## copper antimony disulfide (CuSbS2) (space group R3m)
SevenNet-0 (machine-learned potential) results
volume: 23.2 Å³/atom
expt.: CuSbS2 (Pnma): volume = 20.69 Å³/atom (diffraction)

## Ni3Si4V (space group Pm)
PBEsol results
mean distance from the V site to its 6 nearest neighbours: 2.433 Å

## ordered Ba0.5Ca0.5Si2 (space group P2/m), +2% uniaxial strain along [010]
PET-OMAD-S (machine-learned potential) results
energy relative to the unstrained cell: 1.606 meV/atom
uniaxial stress, positive in tension: 1.094 GPa

## Co3InN (space group Pm-3m), no spin
PBEsol results
volume: 10.8 Å³/atom

## In2NSb (space group Cm), -1.2% uniaxial strain along [100]
r2SCAN results
calculated band gap: 0.00 eV

## yttrium oxyselenide (Y2O2Se) (space group P-3m1), +2% uniaxial strain along [0001]
GW (G0W0 from PBE) results
calculated band gap: 3.46 eV

## LiInPI (space group R3m), on the lattice of LiInPBr
PBE+D3(BJ) results
hole mass (harmonic mean over directions): 0.502 m_e

## 2H-indium arsenide
PBE results
volume: 29.5 Å³/atom
expt.: InAs (F-43m): volume = 27.79 Å³/atom (diffraction)